Calculated properties

CaSO3 (P21/c, no. 14) by HSE06 → theoretical smallest direct gap 6.628 eV
Cd4ZnHgSe5Te (Cm, no. 8), [001] axis strained uniaxially by -1.5% by HSE06 → theoretical smallest direct gap 1.024 eV, energy relative to the unstrained cell 0.937 meV/atom, uniaxial stress, positive in tension -0.627 GPa
tetragonal CaTiO3 perovskite, under uniaxial strain of -2.25% in the [001] direction, other dimensions fixed by r2SCAN → theoretical smallest direct gap 2.783 eV; vs measured: unstrained CaTiO3 (orthorhombic perovskite, Pnma): smallest direct gap 3.5 eV (Gamma-Gamma, approximate)
Ge2SSe (Pmn21) by HSE06@PBE → theoretical smallest direct gap 1.598 eV; vs measured: Ge2SSe (alloy, Pnma): smallest direct gap 1.38 eV (polarised absorption and photoreflectance)
PbNb2O6 (Pmma), on the lattice of BaNb2O6 by M06-SX → theoretical smallest direct gap 4.148 eV, median energy of the optical transitions 7.348 eV
Bi3GaS3Te3 (Pm, no. 6) by rev-vdW-DF2 → theoretical smallest direct gap 0.528 eV
SrCl2 (P63/mmc) by HSE06 → theoretical smallest direct gap 5.055 eV; vs measured: SrCl2 (Fm-3m): band gap 7.5 eV
α-WCl6 by vdW-DF-C09 → theoretical smallest direct gap 1.419 eV